First-principles data

DFT (r2SCAN) run on Na2Ti3Cl8 in R3m finished: a = 6.891 Å, unit-cell edge length c = 20.31 Å, volumetric mass density = 2.822 g cm⁻³, ⟨dNN⟩ = 2.516 Å; vs expt.: a = 6.991, c = 20.311 Å (diffraction)
DFT (PBEsol) run on WCo2Ni2Si7 in R3m, -1% biaxial strain in the (0001) plane finished: a = 3.736 Å, unit-cell edge length c = 38.54 Å, volumetric mass density = 6.584 g cm⁻³, ⟨dNN⟩ = 2.304 Å, shortest W–neighbor distance in the first coordination shell = 2.322 Å, longest W–X distance (X = first-shell neighbor) = 2.742 Å
DFT (PBE) run on LaGaAl2O6 in R3 finished: a = 5.231 Å, unit-cell edge length c = 13.58 Å, volumetric mass density = 5.550 g cm⁻³, ⟨dNN⟩ = 1.974 Å
DFT (PBEsol) run on BaCl2 in Pnma, -0.75% biaxial strain in the (100) plane finished: a = 7.819 Å, unit cell dimension b = 4.640 Å, unit-cell edge length c = 9.261 Å, volumetric mass density = 4.117 g cm⁻³, ⟨dNN⟩ = 3.065 Å, shortest Cl–neighbor distance in the first coordination shell = 3.011 Å; vs expt.: BaCl2 (Pnma): a = 7.878, b = 4.731, c = 9.415 Å (diffraction, on the paper's own axes); unstrained BaCl2 (Pnma): density 3.9 g/cm³ (given as relative density)
DFT (r2SCAN) run on SrMnSb2 in I-4m2, at 8 GPa finished: a = 4.261 Å, unit-cell edge length c = 21.66 Å, volumetric mass density = 6.521 g cm⁻³, ⟨dNN⟩ = 2.913 Å, average distance from the Sr site to its 12 nearest neighbors = 3.388 Å
DFT (PBEsol) run on SiC3 in Imm2 finished: a = 2.779 Å, unit cell dimension b = 9.424 Å, unit-cell edge length c = 4.920 Å, volumetric mass density = 3.306 g cm⁻³, ⟨dNN⟩ = 1.624 Å, shortest Si–neighbor distance in the first coordination shell = 1.832 Å
DFT (PBE) run on VTa2MoO8 in Cm, (001) in-plane biaxial strain of +1% finished: a = 12.39 Å, unit cell dimension b = 4.051 Å, unit-cell edge length c = 6.653 Å, volumetric mass density = 6.610 g cm⁻³, ⟨dNN⟩ = 1.929 Å, shortest Mo–neighbor distance in the first coordination shell = 1.792 Å
DFT (PBE) run on Nb2ZrHf2N5 in R-3m, (0001) in-plane biaxial strain of -1% finished: a = 3.143 Å, unit-cell edge length c = 39.54 Å, volumetric mass density = 10.37 g cm⁻³, ⟨dNN⟩ = 2.233 Å, shortest N–neighbor distance in the first coordination shell = 2.221 Å, longest N–X distance (X = first-shell neighbor) = 2.309 Å
DFT (PBEsol) run on Ga3AsSb2 in I-4m2, (001) in-plane biaxial strain of +3% finished: a = 4.353 Å, unit-cell edge length c = 17.32 Å, volumetric mass density = 5.339 g cm⁻³, ⟨dNN⟩ = 2.595 Å, shortest Ga–neighbor distance in the first coordination shell = 2.541 Å, longest Ga–X distance (X = first-shell neighbor) = 2.650 Å
DFT (PBE) run on Cs2MoNaF6 in Fm-3m, -1.2% biaxial strain in the (111) plane finished: a = 8.954 Å, volumetric mass density = 4.616 g cm⁻³, ⟨dNN⟩ = 2.326 Å, shortest Mo–neighbor distance in the first coordination shell = 2.081 Å, longest Mo–X distance (X = first-shell neighbor) = 2.081 Å, (111) out-of-plane strain = 0.876 %
DFT (PBEsol) run on ZrTiVN in P-6m2, -1% biaxial strain in the (0001) plane finished: a = 2.979 Å, unit-cell edge length c = 14.32 Å, volumetric mass density = 6.159 g cm⁻³, ⟨dNN⟩ = 2.310 Å, shortest Zr–neighbor distance in the first coordination shell = 2.232 Å, longest Zr–X distance (X = first-shell neighbor) = 2.232 Å
DFT (PBE) run on D022 Al3Ta, uniaxially strained by +1% along [001] finished: a = 3.855 Å, unit-cell edge length c = 8.659 Å, volumetric mass density = 6.758 g cm⁻³, ⟨dNN⟩ = 2.726 Å, shortest Al–neighbor distance in the first coordination shell = 2.726 Å, longest Al–X distance (X = first-shell neighbor) = 2.899 Å; vs expt.: unstrained Al3Ta (D0_22 type, I4/mmm): a = 5.433 Å (larger face-centred cell); unstrained Al3Ta (I4/mmm): density 6.9 g/cm³
PBE+D3(BJ) run on InS in C2/m finished: a = 11.69 Å, unit cell dimension b = 3.973 Å, unit-cell edge length c = 4.240 Å, volumetric mass density = 5.305 g cm⁻³, ⟨dNN⟩ = 2.553 Å, angle β between the conventional lattice vectors a and c = 110.9 deg; vs expt.: InS (Pnnm): density 5.18 g/cm³
DFT (PBEsol) run on NbTaC2 in R-3m, (0001) in-plane biaxial strain of +3.6% finished: a = 3.256 Å, unit-cell edge length c = 15.01 Å, volumetric mass density = 10.77 g cm⁻³, ⟨dNN⟩ = 2.254 Å, shortest Nb–neighbor distance in the first coordination shell = 2.267 Å, longest Nb–X distance (X = first-shell neighbor) = 2.267 Å
DFT (PBE) run on AlInCu2O4 in P-3m1 finished: a = 3.110 Å, unit-cell edge length c = 11.64 Å, volumetric mass density = 5.668 g cm⁻³, ⟨dNN⟩ = 1.916 Å
DFT (PBE) run on WMoGeSi3 in Amm2 finished: a = 4.603 Å, unit cell dimension b = 4.600 Å, unit-cell edge length c = 7.968 Å, volumetric mass density = 8.597 g cm⁻³, ⟨dNN⟩ = 2.622 Å, shortest W–neighbor distance in the first coordination shell = 2.622 Å